DFT results

Compound; Symmetry; experiment; Method; Remark; Result
hexagonal lithium magnesium silicide (LiMgSi); P-62m; -; r²SCAN; -; heat of formation -0.15 eV per atom
orthorhombic thallium tantalum sulfide (TlTaS3); Pnma; -; r2SCAN+rVV10; -; "hole effective mass in the heaviest direction 1.35 m_e; VB1–VB2 splitting at the VBM 0.23 eV; smallest splitting between the lowest and next conduction bands near the conduction band minimum 0.00 eV; smallest separation ΔE_min to the next band for near-edge hole states 0.10 eV; energy separation between the CBM and the opposite-spin conduction band edge 0.00 eV; splitting between the spin-up and spin-down valence band maxima 0.00 eV"
orthorhombic ScPtZn intermetallic; Cmcm; -; phonons alone in r2SCAN, at 300 K; -; electron λ_mfp (300 K, r2SCAN) 9.8 nm
monoclinic Ca3SbH9B2; P21; -; r²SCAN; -; heat of formation -0.55 eV per atom
rhombohedral potassium silver chloride (K3AgCl4); R3m; -; DD-RSH-CAM with spin-orbit coupling; -; computed DD-RSH-CAM minimum direct gap minus fundamental gap 0.29 eV
trigonal silver magnesium indium chloride (AgMgInCl6); P312; -; r²SCAN; -; "hole effective mass in the heaviest direction 2.98 m_e; VB1–VB2 splitting at the VBM 0.00 eV; smallest splitting between the lowest and next conduction bands near the conduction band minimum 2.10 eV; smallest separation ΔE_min to the next band for near-edge hole states 0.00 eV; average in-plane hole effective mass (r2SCAN) 2.98 m_e"
tetragonal tantalum niobium selenide (TaNbSe); P4/nmm; -; r2SCAN+D4; -; "spin polarization of the current (negative for minority spin) 0.0 %; rms Fermi velocity 3.42 10⁵ m/s; minimum plasma frequency over all directions 2.20 eV; maximum plasma frequency over all directions 3.42 eV; ρλ 20.4 10⁻¹⁶ Ω m²; product of bulk resistivity and mean free path along the most favourable axis 17.1 10⁻¹⁶ Ω m²"
orthorhombic barium indium telluride (BaIn2Te4); Cccm; -; r2SCAN+rVV10; without LO-TO splitting; highest phonon wavenumber at q = 0 (without LO–TO splitting) 196 cm-1
TlSe-type TlInS2; I4/mcm; TlInS2 (P63/mmc): volume = 23.43 Å³/atom (diffraction); r2SCAN+rVV10; -; V/N 25.3 Å^3/atom
Tl2BaTe2O8; R-3m; -; PBE; -; "lightest principal electron mass 0.31 m_e; effective electron mass mn* in the direction of largest mass 0.63 m_e; electron density-of-states effective mass 0.48 m_e; CB to CB+1 separation ΔE at the CBM k-point 0.82 eV; smallest splitting between the lowest and next conduction bands near the conduction band minimum 0.73 eV; lowest hole effective mass in any crystal direction 3.25 m_e"
monoclinic LiSbS2; C2/c; -; r²SCAN; -; heat of formation -0.77 eV per atom
monoclinic chromium oxide (Cr3O5); C2/c; -; r2SCAN+U; -; heat of formation -2.25 eV per atom
Ti2Nb3Ga3; I4/m; -; r²SCAN; -; "minimum plasma frequency over all directions 2.37 eV; maximum plasma frequency over all directions 3.54 eV; Fermi velocity vF 2.67 10⁵ m/s; ρλ 18.5 10⁻¹⁶ Ω m²; product of bulk resistivity and mean free path along the most favourable axis 14.3 10⁻¹⁶ Ω m²; product of bulk resistivity and mean free path along the least favourable axis 21.7 10⁻¹⁶ Ω m²"
Li3BN2; C2/m; -; LDA; without LO-TO splitting; highest phonon wavenumber at q = 0 (without LO–TO splitting) 1733 cm-1
CuGe2P2; I41/amd; -; PBEsol; -; "fully quasi-harmonic average linear thermal expansivity at 300 K using the PBEsol functional 5.5 ×10⁻⁶ K⁻¹; degree of compensation of positive thermal expansion by NTE modes at T = 300 K, calculated with PBEsol 27 %"
orthorhombic KLiZnN12; I222; -; HSE06, on the structure from r2SCAN, of the electrons alone, at long wavelengths; -; "HSE06 birefringence 0.413; HSE06 refractive index 1.494"